DFT results

1. α-quartz silica(0001) surface (P3<sub>1</sub>21), 9.1 Å slab: GGA-PBEsol EA 4.66 eV; vs experiment: SiO2 (amorphous): electron affinity 0.9 eV (298 K)
2. ordered Ge<sub>0.5</sub>Si<sub>0.5</sub>O<sub>2</sub> (I4<sub>1</sub>md), substitutional Sb on the Ge site (Sb<sub>Ge</sub>), 1-in-6 replacement: LDA (remark: doubtful: it includes the strain energy of another functional's geometry) substitution energy E<sub>sub</sub> 4.02 eV
3. nickel disilicide (NiSi<sub>2</sub>) (I4/mcm), (100) face, 8.2 Å slab: GGA-PBEsol work function 4.94 eV; vs experiment: NiSi2 (Fm-3m): work function 5.03 eV
4. spinel cadmium indium sulfide: PBEsol+D3 average volume per atom 22.1 Å^3/atom; vs experiment: volume 22.48 Å³/atom (diffraction)
5. ordered AlSe<sub>0.5</sub>S<sub>0.5</sub> (P3m1): LDA average volume per atom 22.3 Å^3/atom
6. ordered Ba<sub>3</sub>Si<sub>0.5</sub>Ge<sub>0.5</sub>I<sub>2</sub> (Fdd2): PW91 theoretical smallest direct gap 0.623 eV
7. Ga<sub>3</sub>Ti (Pm-3m): rVV10 electronic density of states near the Fermi level (within about 0.4 eV) 0.541 states/eV per atom
8. HfZrO4 (Cmmm), (010) surface, 13.8 Å film: GGA-PBE average nearest-neighbor distance 2.028 Å, separation of the film's two opposite outermost atomic planes 13.26 Å, minimum nearest-neighbour distance 1.955 Å
9. hafnium nitride (HfN) (P6<sub>3</sub>/mmc): GGA-PBEsol total DOS at the Fermi energy 0.272 states/eV per atom, avg. Fermi velocity v<sub>F</sub> 4.926 10⁵ m/s
10. molybdenum (Mo) (Im-3m), substitutional Ni impurity (Ni<sub>Mo</sub>), 1-in-32 replacement: r²SCAN (remark: doubtful) substitution energy E<sub>sub</sub> 0.94 eV
11. arsenic (As), substitutional Ge impurity (Ge<sub>As</sub>) in a sheet, 1-in-32 replacement: GGA-PBEsol (remark: doubtful: the cells may differ in a second way, such as a distortion that only some of them made, so their differences needn't come from the stated change) lattice parameter along the a axis 3.713 Å, unit-cell edge length b 4.249 Å, separation of the outermost nuclei along the surface normal 2.913 Å, change in the in-plane area per atom -3.607 %
12. In5PAs4 (R3m), (11-20) surface, 8.7 Å film: SevenNet-l3i5 (machine-learned potential) specific surface energy 0.44 J m-2
13. InNiSbZn(11-20) surface (P3m1), 4.2 Å slab: LDA work function 4.59 eV
14. tin disulfide (SnS<sub>2</sub>) (I-42d), (110) face, 13.6 Å slab: GGA-PBEsol theoretical energy gap 1.45 eV; vs experiment: bulk SnS2 (P-3m1): band gap 2.34 eV (indirect absorption edge at 5-300 K)
15. CNNbTi (P-1), neutral Ti vacancy (V<sub>Ti</sub>), 32 atoms per supercell: r²SCAN mean radial displacement of the defect's first coordination shell (positive outward) 0.083 Å, maximum host-atom displacement 0.165 Å
16. Al<sub>2</sub>NP(11-20) surface (P3m1), 3.5 Å slab: LDA theoretical energy gap 2.56 eV
17. Ni<sub>2</sub>PtSi<sub>3</sub> (P-4m2): WC electronic density of states near the Fermi level (within about 0.4 eV) 0.431 states/eV per atom
18. ilmenite-type magnesium metastannate, substitutional Si on the Sn site (Si<sub>Sn</sub>), 1-in-8 replacement: PW91 (remark: doubtful: it includes the strain energy of another functional's geometry) substitution energy E<sub>sub</sub> -2.35 eV
19. CaGa<sub>3</sub>Si(100) surface (I4mm), 4.5 Å slab: GGA-PBE specific surface energy 0.59 J m-2
20. AlAs<sub>6</sub>Ga<sub>5</sub> (P31m): GFN1-xTB (tight binding) maximum phonon frequency at Γ (simulation cell) 315.5 cm⁻¹, mixing enthalpy with respect to P63mc GaAs and P63mc AlAs -16.17 meV per atom
21. InN<sub>3</sub>ScY (P3m1): PET-OMAD-S (machine-learned potential) compression modulus 176 GPa
22. Be<sub>3</sub>Cu (C2/m): LDA average volume per atom 8.4 Å^3/atom
23. C<sub>2</sub>CrTa(11-20) surface (P-6m2), 7.2 Å slab: PW91 (remark: doubtful: it includes the strain energy of another functional's geometry) specific surface energy 1.48 J m-2
24. HfSnS4 (P21), (100) surface, 18.6 Å film: GGA-PBEsol theoretical energy gap 0.62 eV
25. N<sub>3</sub>Ta<sub>2</sub>V (P3), neutral vanadium vacancy (Vac<sub>V</sub>) (3-fold site), 36 atoms per supercell, pure elements as reference: r²SCAN ΔE<sub>f</sub> 4.77 eV
26. BiFe<sub>4</sub>Sb<sub>3</sub>V<sub>4</sub> (P-43m): GGA-PBEsol formation energy -0.16 eV/atom
27. inverse perovskite lithium barium fluoride: GGA-PBE electron effective mass 0.61 m_e
28. Si3H, sheet, with F for the outermost H: r²SCAN IP 6.77 eV
29. ordered SnSe<sub>1.25</sub>S<sub>0.75</sub> (Cm): SevenNet-l3i5 (machine-learned potential) formation energy -0.34 eV/atom
30. MoReS<sub>4</sub> (Pm), sheet, 3-layer: WC work function 4.56 eV
31. BiSb<sub>3</sub>Te<sub>6</sub>, neutral Sb on the Te site (Sb<sub>Te</sub>) (site 3 of 6) in a sheet, 20 atoms per supercell, pure elements as reference: LDA (remark: doubtful: it includes the strain energy of another functional's geometry) ΔE<sub>f</sub> 1.04 eV
32. ordered Al<sub>1.5</sub>In<sub>0.5</sub>PO<sub>5</sub> (P1): r²SCAN ρ<sub>calc</sub> 4.224 g/cm^3, average nearest-neighbor distance 1.667 Å, lattice parameter along the a axis 4.819 Å, unit-cell edge length b 6.100 Å, lattice parameter c 6.402 Å, mean bond length at the In site for 5-fold coordination 2.486 Å